Calculated properties

Experimentally, Rb2TaCl6 (Fm-3m) has a = 10.069 Å (cubic K2PtCl6-type, 300 K, powder XRD). Calculations on Rb2TaCl6 (Fm-3m) with GGA-PBE yield a ρ of 3.419 g cm⁻³, an average distance from each atom to its closest neighbor of 2.694 Å, a cell parameter a of 10.31 Å and a mean Ta-site bond distance (CN = 6) of 2.420 Å. With SevenNet-0 (machine-learned potential), we obtain for Al₂S₂Te (I4₁md) a compression modulus of 20 GPa. With PET-OMat-S (machine-learned potential), we obtain for ordered AlAs₀.₇₅Sb₀.₂₅ (Amm2) a shear modulus (VRH average) of 35.53 GPa, a VRH Young's modulus of 89.32 GPa, a Poisson's ratio (Voigt–Reuss–Hill average) of 0.257, an empirical Vickers hardness estimate of 5.364 GPa, a vL (polycrystal) of 5.383 km/s and a transverse elastic wave velocity in the polycrystal of 3.078 km/s. Calculations on La₄MgOS₆ (P6₃mc) (+3% uniaxial deformation along [0001], cell otherwise fixed) with r²SCAN (remark: doubtful) yield a conduction-band effective mass of 2.70 m0. With GGA-PBEsol, we obtain for Ta₂NbN₃ (P6̄m2) an E_form of -1.16 eV per atom. With LDA, we obtain for AlB₂N₃ (R32) a calculated band-gap energy of 2.17 eV. Calculations on ordered GaP₀.₅As₀.₅ (P3m1) with revTPSS yield a V/N of 21.5 Å3/atom. Calculations on a sheet of Mo2S3Se (+0.5% biaxial strain in its plane) with HSE06@PBE yield a calculated band-gap energy of 2.21 eV. Measurements on unstrained WC (P-6m2) find a volume of 10.38 Å³/atom (diffraction). With r²SCAN, we obtain for WC (P6₃mc) (+1% (0001) biaxial strain) a V/N of 12.8 Å3/atom. With HSE03, we obtain for a sheet of Cu2SO4 an electron affinity χ of 2.78 eV. With rev-vdW-DF2, we obtain for CdSiTe₂ (P6̄m2) (in the CdSiSe₂ lattice) a calculated band-gap energy of 0.00 eV. Calculations on La₂NiHfO₆ (P4/mmm) with GGA-PBE yield a calculated band-gap energy of 0.00 eV. Calculations on Al4ZrC4 (P-3m1) (at 16 GPa) with GGA-PBEsol yield a density of states N(E) averaged over approximately EF ± 0.4 eV of 0.117 states/eV per atom. With GGA-PBE, we obtain for ZnCo₂Ge (Fm3̄m) a V/N of 11.9 Å3/atom. With LDA, we obtain for MoWO₅ (Amm2) (in the HfWO₅ lattice) a density of states N(E) averaged over approximately EF ± 0.2 eV of 0.339 states/eV per atom. With r²SCAN, we obtain for BaCaSn₂O₆ (P4/mmm) a V/N of 13.6 Å3/atom.